## yttrium tantalate (YTaO₄) [P2/c]
DFT (PBEsol) results
remark: doubtful: it includes the strain energy of another functional's geometry
formation energy per atom: -3.37 eV atom⁻¹
measured: formation enthalpy -2067 kJ/mol (M' monoclinic, powder, 298 K, oxide melt solution calorimetry with literature oxide enthalpies)

## MnFe₂CoNi₈ [Pmm2]
r2SCAN meta-GGA results
remark: doubtful: it includes the strain energy of another functional's geometry
formation energy per atom: -0.15 eV atom⁻¹

## TaTi₃Si₄ [Pmmm]
revTPSS results
remark: doubtful: it includes the strain energy of another functional's geometry
formation energy per atom: -0.58 eV atom⁻¹

## Sr₄AlNbO₈ [C2/m]
vdW-DF-cx results
remark: doubtful: it includes the strain energy of another functional's geometry
formation energy per atom: -3.26 eV atom⁻¹

## ordered Ga₀.₂₅Al₀.₇₅As [Amm2]
DFT (PBEsol) results
formation energy per atom: -0.40 eV atom⁻¹

## bismuth antimonide (BiSb) [Pm-3m]
DFT (PBEsol) results
formation energy per atom: 0.14 eV atom⁻¹

## TaZn₂ [Cmmm]
MACE-MPA-0 (machine-learned potential) results
formation energy per atom: -0.01 eV atom⁻¹

## GeHf₂O₆ [C222]
DFT (PBEsol) results
formation energy per atom: -2.64 eV atom⁻¹

## CuZn₂AlS₄ [I-42m]
PET-MAD-S 1.6 (machine-learned potential) results
formation energy per atom: -1.01 eV atom⁻¹

## Mg₃CuZn₂O₆ [Cm]
DFT (PBEsol) results
formation energy per atom: -1.90 eV atom⁻¹

## CeLaTa₂Te₂ [P4mm]
r2SCAN meta-GGA results
remark: doubtful: it includes the strain energy of another functional's geometry
formation energy per atom: -0.39 eV atom⁻¹

## InBN₂ [R3m]
PET-MAD-S 1.6 (machine-learned potential) results
formation energy per atom: 0.05 eV atom⁻¹

## Ta₂VCN₂ [P3m1]
SevenNet-l3i5 (machine-learned potential) results
formation energy per atom: -0.76 eV atom⁻¹

## CrNbN₂ [R-3m]
PET-OMat-S (machine-learned potential) results
formation energy per atom: -0.69 eV atom⁻¹

## HfMo₂N₃ [C2/m], C2/m ordering, 50% unlike pairs
SCAN results
remark: doubtful: it includes the strain energy of another functional's geometry
formation energy per atom: -0.90 eV atom⁻¹

## ScAlBi₂ [R-3m]
PET-OMAD-S (machine-learned potential) results
formation energy per atom: -0.17 eV atom⁻¹